When tetragonal Zr5S4 in I4/m (at 20 GPa) is calculated with PET-OMat-S (machine-learned potential), the average volume per atom is 17.4 Å³ per atom.

We ran LDA on CsRbCu2F6 in I422 (remark: doubtful: it relaxed to a cell whose proportions differ from the given one's by over 8%) and found that its average volume per atom is 13.1 Å³ per atom.

When trigonal GaAlP2 in P3m1 is calculated with WC, the average volume per atom is 20.3 Å³ per atom.

We ran r2SCAN on trigonal MnHfSb2 in P-3m1 and found that its average volume per atom is 23.4 Å³ per atom.

When tetragonal Cu2MgCl4 in I-42m is calculated with PBEsol, the average volume per atom is 21.3 Å³ per atom.

We ran HSE06 on trigonal Ba2NiF6 in P-3m1 and found that its average volume per atom is 14.5 Å³ per atom.

When tetragonal YTiTa2O8 in I-4 is calculated with MACE-MPA-0 (machine-learned potential), the average volume per atom is 11.4 Å³ per atom.

We ran rigid-ion Morse (force field) on trigonal BaCa2MgSnSiO8 in P3 and found that its average volume per atom is 13.8 Å³ per atom.

When post-perovskite MgSiO3 is calculated with HSE06, the average volume per atom is 8.1 Å³ per atom. Experiment gives MgSiO3 (Pbca) a volume of 10.40 Å³/atom (diffraction).

We ran r2SCAN on trigonal Ta2Re7 in P-3m1 and found that its average volume per atom is 15.4 Å³ per atom.

We ran BEEF-vdW on cubic Mg6MnO8 in Fm-3m (+1% uniaxial strain along [001]) and found that its average volume per atom is 10.2 Å³ per atom.

We ran PBEsol+D3 on orthorhombic Xe in Fmmm and found that its average volume per atom is 60.3 Å³ per atom.

We ran r2SCAN+SOC on Cu2SnTe3 in Imm2 and found that its average volume per atom is 28.8 Å³ per atom.

When monoclinic Ru3Al5 in C2/m is calculated with optPBE-vdW, the average volume per atom is 14.2 Å³ per atom.

We ran PBEsol on trigonal W4RuRhAl6 in P-3m1 and found that its average volume per atom is 14.2 Å³ per atom.

We ran PBEsol on wurtzite SiGe and found that its average volume per atom is 21.2 Å³ per atom.

When tetragonal CaGa2Po4 in I422 is calculated with r2SCAN, the average volume per atom is 34.1 Å³ per atom.

We ran MACE-MPA-0 (machine-learned potential) on MnCo3Ga2 in P-3m1 (at 3 GPa) and found that its average volume per atom is 11.7 Å³ per atom.

When trigonal AuAg5Sn6 in P-3m1 is calculated with PBEsol, the average volume per atom is 22.4 Å³ per atom.

We ran OFR2 on rock-salt GaTe in Fm-3m and found that its average volume per atom is 24.3 Å³ per atom. Measurements on GaTe (C2/m) find a volume of 29.94 Å³/atom (diffraction).

When trigonal NbWMoSe6 in P3m1 is calculated with GFN1-xTB (tight binding) (remark: doubtful: it relaxed to a cell whose proportions differ from the given one's by over 8%), the average volume per atom is 18.6 Å³ per atom.

We ran MS-PBEl on tetragonal ZrNi2Sb2 in I4/mmm and found that its average volume per atom is 18.0 Å³ per atom.

When Ba3ScPt4 in P4/mmm is calculated with HSE03, the average volume per atom is 25.0 Å³ per atom.

We ran PBEsol on rhombohedral Cd3HgTe4 in R3m and found that its average volume per atom is 34.4 Å³ per atom.

We ran PBEsol on triclinic Sc4SiGe3 in P-1 (P-1 order with 25% unlike pairs) and found that its average volume per atom is 18.4 Å³ per atom.

We ran PBEsol on tetragonal Y3RhZn2 in P4/mmm and found that its average volume per atom is 20.9 Å³ per atom.

When triclinic Rb2Al2Se3S in P1 (at 3 GPa) is calculated with MACE-MPA-0 (machine-learned potential), the average volume per atom is 27.7 Å³ per atom.

When tetragonal YGaCu2O2Se2 in P4mm is calculated with r2SCAN, the average volume per atom is 15.6 Å³ per atom.

When hexagonal ScTaZn4 in P63mc is calculated with PET-OMAD-S (machine-learned potential), the average volume per atom is 15.1 Å³ per atom.

When monoclinic ZrTi2PdNi3P4 in Pm is calculated with r2SCAN, the average volume per atom is 14.2 Å³ per atom.

We ran PET-MAD-S 1.6 (machine-learned potential) on monoclinic In5Br4I in C2/m and found that its average volume per atom is 37.1 Å³ per atom.

When trigonal ZrNb2Si2C5 in P3m1 is calculated with PET-OMat-S (machine-learned potential), the average volume per atom is 13.3 Å³ per atom.